Computed values

V2MoO8 (Cmm2), -0.75% uniaxial strain along [100] by PBEsol+U -> computed electronic band gap 1.2 eV
BaSe (P63/mmc) by GGA-PBEsol -> computed electronic band gap 1.6 eV [experiment: BaSe (cubic): band gap = 3.6 eV (70 K, direct)]
orthorhombic Fe3PtPdNi7 (Pmm2) by GGA-PBEsol -> computed electronic band gap 0.0 eV
tetragonal Sr2CuInO3S (P4/nmm) by vdW-DF-cx -> computed electronic band gap 0.7 eV [experiment: band gap = 2.29 eV (powder, diffuse reflectance)]